Calculated properties

formula; symmetry; case; functional; remark; result; expt.
ordered In0.75Ga0.25P0.5As0.5; No. 156; Ga_i⁰ defect, 32-atom cell, from the pure elements; r2SCAN; doubtful: it includes the strain energy of another functional's geometry; formation enthalpy 2.43 eV; -
beta-zirconium monosilicide; -; (010) face, 14.9 Å film; WC; -; E_vac − E_F 3.28 eV; -
ordered Hf0.5Ti0.5O2; No. 12; -; PBE; -; computed band-gap energy 2.82 eV; Hf0.5Ti0.5O2 (orthorhombic, Pbcn): optical gap 3.42 eV (nanostructure, nanocrystalline sputtered film, allowed indirect transition, optical transmission)
Co2PtAl; I4/mmm; (100) surface, 9.1 Å film; PBEsol; -; surface energy γ 2.38 J m-2; -
Si4Sn3Ge; P-43m; -; r2SCAN; -; compression modulus 67 GPa; -
Na6ZnSn2; C2/m; (010) surface, 8.2 Å film; PBE+D3(BJ); -; E_vac − E_F 3.29 eV; -
PdSSe; No. 29; (010) face, 5.7 Å film; PET-MAD-S 1.6 (machine-learned potential); -; surface energy γ 0.46 J m-2; -
1T-tantalum disulphide; -; -; PBE+D3(BJ); -; volume per atom 18.5 Å³/atom; TaS2 (Fmm2): volume 35.06 Å³/atom (diffraction)
Na4Mg4SbP3; Cm; -; PBEsol; -; "shear sound speed (polycrystalline) 2.711 km s⁻¹; Debye temperature from elastic wave velocities 301.7 K"; -
Cu2GeTe4Zn; No. 82; Au_Zn defect, 1 in 5; r2SCAN; -; "unit cell dimension a 6.024 Å; mean dopant–neighbour distance over the 4 closest atoms 2.689 Å; ΔV_atom/V_atom 0.034 %"; -
As3BGaIn; No. 156; (11-20) face, 3.9 Å film; PBEsol; -; ionisation energy 5.41 eV; -
ordered Sn0.5Si0.5O2; No. 65; (010) face, 6.4 Å film; LDA; -; ionisation energy 7.82 eV; -
rutile germanium(IV) oxide; No. 136; (110) face, 15.9 Å film; r2SCAN; -; EA 6.45 eV; -
zinc-blende cadmium(II) selenide; -; (110) face, 13.2 Å film; HSE06@PBE; -; EA 4.44 eV; CdSe (wurtzite, P63mc): electron affinity 4.95 eV (300 K)
CdIn2S3Se; No. 1; -; PBEsol; -; formation energy from the elements -0.57 eV/atom; -
RbLaRu2O6; P4/mmm; -; PBE; doubtful; highest spin moment of any atom 0.268 μ_B; -